When Pb₂ZrSnO₆ [Pmm2, No. 25] (+1% biaxial strain parallel to (001)) is calculated with SevenNet-l3i5+D3(BJ) (machine-learned potential), the cell volume per atom is 15 Å^3/atom.
When Ga4NP2As [Pmm2] is calculated with r²SCAN+D4, the N(E) within ~0.2 eV of E_F is 0.014 states/eV per atom.
When Sr4AuHg3 [Pmm2] is calculated with DFT (PBEsol) (remark: doubtful: it relaxed to a cell whose proportions differ from the given one's by over 8%), the theoretical bandgap is 0.0 eV.
We ran r2SCAN meta-GGA on BaB₂HfO₆ [R-3, No. 148] and found that its cell volume per atom is 13 Å^3/atom. As measured, BaB2HfO6 (R3c) has a volume of 13.00 Å³/atom (295 K, diffraction).
When InGaMgO₄ [R3m, No. 160] is calculated with DFT (PBEsol), the cell volume per atom is 12 Å^3/atom.
We ran HSE06 hybrid DFT on ZrFe2Sn [Fm-3m] and found that its theoretical bandgap is 1.7 eV.
We ran HSE06 hybrid DFT on MgPb₃S₂SeTe [I4mm, No. 107] and found that its theoretical minimum direct energy gap is 1.295 eV and its median ħω of optical transitions is 3.625 eV.
We ran BEEF-vdW on Sr3GeS [Pm-3m] (remark: without LO-TO splitting) and found that its highest phonon wavenumber at q = 0 (without LO–TO splitting) is 281 cm^-1.
When CuAl2-type FeSn₂ (shear strain of +3% between the [100] and [001] directions) is calculated with PET-OMat-S (machine-learned potential), the energy relative to the unstrained structure is 2.381 meV atom⁻¹ and the shear stress is 1.309 GPa.
We ran r²SCANh on C18H14O2Se2 [P-1] and found that its theoretical minimum direct energy gap is 1.776 eV.
We ran r2SCAN meta-GGA on Fe₂CoMn₃Ni₂ [R3m, No. 160] and found that its net magnetization is 2.5 μB/atom.
We ran r2SCAN meta-GGA on V6CrMn [Cmmm] (at 5 GPa) and found that its unit cell dimension a is 5.827 angstrom, its cell parameter along the c axis is 4.195 angstrom, its ρ_calc is 6.982 g cm⁻³, its mean nearest-neighbour distance is 2.479 angstrom and its ⟨d⟩ from the Mn site to its 8 NNs is 2.514 angstrom.
When CoNi3 [P-6m2] (+0.5% biaxial strain in the (0001) plane) is calculated with r2SCAN meta-GGA, the strain perpendicular to the (0001) plane is -0.304 %.
We ran AM05 on SiSn [P-3m1, No. 164] and found that its cell volume per atom is 27 Å^3/atom.
When Co₃Mn [P-6m2, No. 187] is calculated with BEEF-vdW (remark: doubtful), the theoretical bandgap is 0.0 eV.
We ran rMS-RPBEl on NpOs2Si2 [I4/mmm] and found that its formation enthalpy is -0.3 eV atom⁻¹.
We ran SevenNet-l3i5 (machine-learned potential) on WMoPt₂ [P4/mmm, No. 123] and found that its formation enthalpy is -0.3 eV atom⁻¹.
We ran r2SCAN meta-GGA on YCoNi3Sn6 [Cm] (-1% biaxial strain in the (001) plane) and found that its cell volume per atom is 19 Å^3/atom.
When C5H5ClIAs [P21/m] is calculated with r²SCAN+D3(BJ), the d_min(I–first shell) is 1.630 angstrom and the longest I bond length in the first coordination shell is 1.630 angstrom.
When C₇H₇ClO₄ [P-1, No. 2] is calculated with HLE17, the theoretical minimum direct energy gap is 3.183 eV.
When CoCrF₆ [R-3, No. 148] is calculated with DFT (PBEsol), the formation enthalpy is -2.2 eV atom⁻¹.
When FeSn₂TaO₈ [Immm, No. 71] is calculated with HSE06 hybrid DFT (remark: not the ground state), the ρ_calc is 7.190 g cm⁻³, the mean nearest-neighbour distance is 1.991 angstrom, the unit cell dimension a is 6.614 angstrom, the b-axis lattice constant is 6.725 angstrom, the cell parameter along the c axis is 12.51 angstrom and the ⟨d⟩ from the Fe site to its 6 NNs is 2.037 angstrom.
When Sr₂NiAu [P6₃/mmc, No. 194] is calculated with MACE-MPA-0 (machine-learned potential), the cell volume per atom is 33 Å^3/atom.
We ran r²SCAN+D3(BJ) on OsO₂F₄ [P6₁, No. 169] and found that its cell volume per atom is 13 Å^3/atom.